1. YIn3 (Fm-3m), at 3 GPa: DFT (r2SCAN) V/N 25 Å³ per atom; vs measured: YIn3 (Pm-3m) at ambient pressure: volume = 24.33 Å³/atom (diffraction)